Simulation summary

chalcopyrite GeMgP2 by GGA-PBE → volume 22.6 Å³ per atom
S2Zr, two-dimensional (2D) nanosheet by GFN1-xTB (tight binding) → theoretical E_gap 1.08 eV
tetragonal LaNaO2 in I41/amd, point defect Mg_Na, 1 out of 8 by B3LYP (remark: doubtful) → total spin moment per cell 0.500 μB, largest on-site spin moment 0.071 μB
rutile GeO2 in P42/mnm, (0 0 1)-oriented surface, 10.2 Å thick film by SevenNet-l3i5 (machine-learned potential) → specific surface energy 1.87 J m-2
orthorhombic CoMnNiPd in Pmm2, (1 1 0)-oriented surface, 4.3 Å thick film by GGA-PBE → E_vac − EF 4.73 eV
rock-salt ScN in Fm-3m, (001) surface, 6.7 Å film by GGA-PBEsol → ionization potential 3.53 eV
trigonal N2RuW in P3m1, (11-20)-oriented surface, 8.5 Å thick film by LDA → E_vac − EF 4.87 eV
LuNi2B2C in I4/mmm, (100) surface, 5.1 Å film by GGA-PBE → N(E) within ~0.2 eV of EF 0.523 states/eV per atom
orthorhombic MoPt2W in Pmm2, point defect Cr_Mo, 1 out of 8 by r²SCAN+rVV10 → N(E) within ~0.4 eV of EF 0.603 states/eV per atom
rhombohedral As3Sn4 in R-3m by PET-OMat-S (machine-learned potential) → volume 26.3 Å³ per atom; vs measured: volume 24.76 Å³/atom (diffraction)
trigonal C5NNb6 in P-31m by PET-OMAD-S (machine-learned potential) → formation energy from the elements -0.71 eV per atom
rhombohedral Br2Cs3I2K in R-3m by PBEsol+D3(BJ) → volume 44.7 Å³ per atom
tetragonal MnPV in P4/nmm, (1 0 0)-oriented surface, 8.7 Å thick film by WC (remark: doubtful) → net magnetization 0.50 μB per atom
LiLaSb2 in P4/nmm, Ba substituting for La, 1 in 8 by GGA-PBEsol → cell length a 4.363 Å, cell parameter along the c axis 10.93 Å, mean dopant–neighbour distance over the 12 closest atoms 3.481 Å, change in average atomic volume 1.388 %
trigonal SeTeZn2 in P3m1, (11-20)-oriented surface, 6.2 Å thick film by HSE06 → theoretical min. direct gap 3.088 eV; vs measured: bulk ZnSe0.5Te0.5 (alloy, F-43m): band gap 2.12 eV
monoclinic NbO4Y in P21/c by GGA-PBE → formation energy from the elements -3.12 eV per atom